Simulation summary

(010) AlGaSb2 surface (space group #8), 11.0-Å-thick slab; r2SCAN; density of states within about 0.2 eV of the Fermi level 0.347 states/eV per atom
Ti2CoAl3 (space group P4mm); PBEsol; formation energy -0.3 eV/atom
(010) monoclinic ClKO3 surface (space group #11), 11.2-Å-thick slab; PBE0@PBE; calculated smallest direct gap 7.766 eV [lab value: bulk ClKO3 (P21/m): band gap 8.0 eV (reflection and photoemission yield spectra)]
AlInK2Te4 (space group #121); PBE+D3(BJ); volume 32 Å³/atom
Li9Al4 (space group C2/m), (001) surface, 15.5 Å film; PBE; work function 2.9 eV
IrMo3 (space group #131), -1.2% biaxial strain in the (001) plane; PBEsol; lattice constant a 4.881 Å; lattice constant c 4.981 Å
(11-20) CdMgS2 surface (space group #156), 12.2-Å-thick slab; r2SCAN+rVV10; surface energy 0.6 J/m2
InTe (space group #160), two-dimensional crystal, 2L; PBE+D3 (remark: doubtful); electron effective mass 0.12 m_e
Ge3C (space group R3m), neutral Ge-on-C antisite, 28-atom cell; PBE; density of states within about 0.4 eV of the Fermi level 0.147 states/eV per atom
(010) NbO4Ti surface (space group #65), 13.5-Å-thick slab; PBEsol; density of states within about 0.2 eV of the Fermi level 0.558 states/eV per atom
(100) GePbSSe surface (space group #31), 10.2-Å-thick slab; PBEsol; surface energy 0.4 J/m2
GeSiW (space group #107); PBEsol; bulk modulus 217 GPa
(001) AlLiO2 surface (space group #92), 4.7-Å-thick slab; PBEsol; electron affinity 2.6 eV
(10-10) 2H-CSi surface, H-capped slab of thickness 10.7 Å; HSE06; electron affinity 1.8 eV
AgLa3S7Si (space group #173); PBE; lattice constant a 10.49 Å; lattice constant c 5.835 Å [lab value: a = 10.421 Å (hexagonal)]
HfS4Zr (space group #10), Zr_Hf^{×}, supercell size: 24 atoms; PBE0@PBE; calculated widest gap near the Fermi level 2.508 eV; calculated gap between filled and empty levels 2.508 eV
SnGeSiN4 (space group Pm), neutral Sn vacancy (site 1 of 2), 28-atom cell; PBE; mean outward shift of the defect site's first shell of neighbours -0.221 Å; largest shift of a host atom 0.511 Å
Al2CoCu (space group #123), Cu_Al^{×}, supercell size: 32 atoms; LDA; density of states within about 0.4 eV of the Fermi level 0.488 states/eV per atom; net spin moment of the cell 0.001 μB; largest spin moment on one atom 0.001 μB
(110) rock salt PbTe surface, 11.5-Å-thick slab; HSE06; electron affinity 4.2 eV [lab value: PbTe (cubic, Fm-3m): electron affinity 4.6 eV (298 K)]
Ni4ZnZr (space group #216), Ni_Zr^{×}, supercell size: 24 atoms; PBEsol; density of states within about 0.4 eV of the Fermi level 0.884 states/eV per atom
GeO2 (space group #65), B_Ge (site 2 of 2), 25% B-doped, under +0.75% (110) epitaxial strain; PBE (remark: doubtful); change in volume per atom 2.521 %
In2Ga2PAs3 (space group R3m), (11-20) surface, 8.2 Å film; LDA; mean distance to the nearest neighbour 2.437 Å; distance between the film's outermost nuclei 7.027 Å; shortest distance between two atoms 2.331 Å
SnSiGe2 (space group P3m1), (11-20) surface, 8.3 Å film, hydrogen-capped; rev-vdW-DF2; electron affinity 3.6 eV
Al2AsGa2N3 (space group #8); PBE; shortest distance between two atoms 1.910 Å
CrN2Ti (space group #174); PBEsol; volume 9 Å³/atom
CaH6OsSr (space group #216), Co_Os, substituted fraction x = 1/4; r2SCAN; substitution energy 1.3 eV
C4Ta3Ti (space group #47), Hf_Ta (site 2 of 2), substituted fraction x = 1/12; PBE; lattice constant a 3.151 Å; lattice constant b 4.454 Å; lattice constant c 6.296 Å; mean distance from the doped site to its 6 nearest neighbours 2.263 Å; change in volume per atom 0.670 %
Co7Ge6Zr4 (space group #229), Ta_Zr, substituted fraction x = 1/8; SCAN; density of states within about 0.4 eV of the Fermi level 0.512 states/eV per atom
(11-20) CdMgTe2 surface (space group #156), 9.2-Å-thick slab; PBE0@PBE; calculated band gap 3.5 eV
HfO8SiZr2 (space group #35), V_O^{×} (site 2 of 4), supercell size: 24 atoms; PBE; mean outward shift of the defect site's first shell of neighbours -0.040 Å; largest shift of a host atom 0.200 Å
B8MoW3 (space group #156); PET-MAD-S 1.6 (machine-learned potential); shear modulus (Hill average) 188.8 GPa; Young's modulus (Hill average) 457.6 GPa; elastic constant C11 484.4 GPa; elastic constant C12 126.0 GPa; elastic constant C13 153.2 GPa; elastic constant C33 562.5 GPa
(0001) Ag2Li surface (space group #164), 13.7-Å-thick slab; rSCAN; density of states within about 0.2 eV of the Fermi level 0.285 states/eV per atom